{"formula": "LaHf3Bi5", "sg": "No. 189", "case": "P = 3 GPa", "xc": "PBE", "density of states within about 0.2 eV of the Fermi energy [states/eV per atom]": 0.489}
{"formula": "Li2TaVO6", "sg": "No. 146", "xc": "PW91", "computed band gap [eV]": 2.46}
{"formula": "MgZr2O5", "sg": "No. 63", "xc": "PBEsol", "electron band mass [m₀]": 1.47}
{"formula": "In3GaSb4", "sg": "No. 215", "xc": "LDA", "remark": "without LO-TO splitting", "highest optical phonon frequency at Γ [cm⁻¹]": 197}
{"formula": "NiZnInBi", "sg": "No. 156", "case": "+1.5% biaxial strain parallel to (0001), zero out-of-plane strain", "xc": "LDA", "computed band gap [eV]": 0.00}
{"formula": "ZrVSi2", "sg": "No. 47", "xc": "PET-OMat-S (machine-learned potential)", "volume [Å³ per atom]": 15.6}
{"formula": "WHf3Se2Te6", "sg": "No. 156", "xc": "rev-vdW-DF2", "density of states within about 0.4 eV of the Fermi energy [states/eV per atom]": 0.406}
{"formula": "SrVS3", "sg": "No. 194", "xc": "MACE-MPA-0 (machine-learned potential)", "elastic constant C11 [GPa]": 61.94, "elastic constant C12 [GPa]": 42.80, "elastic constant C13 [GPa]": 22.88, "elastic constant C33 [GPa]": 91.51, "elastic constant C44 [GPa]": -18.80}
{"formula": "Nb2FeGe4", "sg": "No. 63", "xc": "PBE", "E_form [eV atom⁻¹]": -0.23}
{"formula": "Ba3SeTe2", "sg": "No. 187", "xc": "PBEsol", "electron band mass [m₀]": 0.51}
{"formula": "Lu2Y", "sg": "R-3m", "xc": "PET-MAD-S 1.6 (machine-learned potential)", "softest optical mode frequency at q = 0 (negative if unstable) [cm⁻¹]": 45.67}
{"formula": "InAlO3", "sg": "No. 167", "xc": "GW (G₀W₀@PBE)", "computed band gap [eV]": 3.65}
{"formula": "Y2O3", "sg": "R-3", "case": "at 2 GPa", "xc": "PBEsol", "enthalpy with the R-3c phase taken as zero [meV/atom]": 69.17}
{"formula": "WMoS4", "sg": "No. 164", "xc": "r2SCAN", "remark": "doubtful: it includes the strain energy of another functional's geometry", "E_form [eV atom⁻¹]": -0.96}
{"formula": "GeSi5", "sg": "No. 51", "case": "ε_[010] = -1.6%, uniaxial", "xc": "GFN1-xTB (tight binding)", "volume [Å³ per atom]": 22.2}
{"formula": "ScNbO4 (scandium orthoniobate)", "sg": "No. 65", "xc": "mBJ", "hole effective mass (harmonic mean over directions) [m₀]": 2.382}
{"formula": "ZrRu2Nb2N5", "sg": "No. 44", "case": "P = 15 GPa", "xc": "PBE", "largest N–ligand distance in the first coordination shell [Å]": 2.274, "(V − V_0)/V_0 [%]": -4.505}
{"formula": "GaScAl2O6", "sg": "Imm2", "xc": "PBEsol", "ρ [g/cm^3]": 4.703, "average nearest-neighbor distance ⟨d_NN⟩ [Å]": 1.880, "a [Å]": 5.174, "unit-cell edge length b [Å]": 7.429, "c lattice constant [Å]": 4.862, "average Ga-site bond length (5 nearest neighbors) [Å]": 1.995}
{"formula": "Hg2STe", "sg": "No. 59", "xc": "LDA", "E_form [eV atom⁻¹]": -0.23}
{"formula": "Ba2ZnS3", "sg": "No. 62", "case": "(001) plane strained biaxially by -1.5%", "experiment": "unstrained Ba2ZnS3 (Pnma): volume 26.74 Å³/atom (diffraction)", "xc": "PET-OMat-S (machine-learned potential)", "volume [Å³ per atom]": 27.0}
{"formula": "WS2 (tungsten(IV) sulfide)", "sg": "No. 136", "experiment": "WS2 (R3m): volume 17.74 Å³/atom (diffraction)", "xc": "PET-OMAD-S (machine-learned potential)", "volume [Å³ per atom]": 18.0}
{"formula": "ScZnAuC2", "sg": "No. 115", "xc": "MACE-MPA-0 (machine-learned potential)", "volume [Å³ per atom]": 14.8}
{"formula": "Co3Ni2Si10", "sg": "No. 71", "case": "(100) plane strained biaxially by -3%", "xc": "SevenNet-l3i5 (machine-learned potential)", "E_strain [meV/atom]": 16.18, "average in-plane stress (tensile positive) [GPa]": -7.147}
{"formula": "CO2 (carbon dioxide)", "sg": "No. 122", "xc": "B3LYP", "computed direct gap E_g,dir [eV]": 10.52}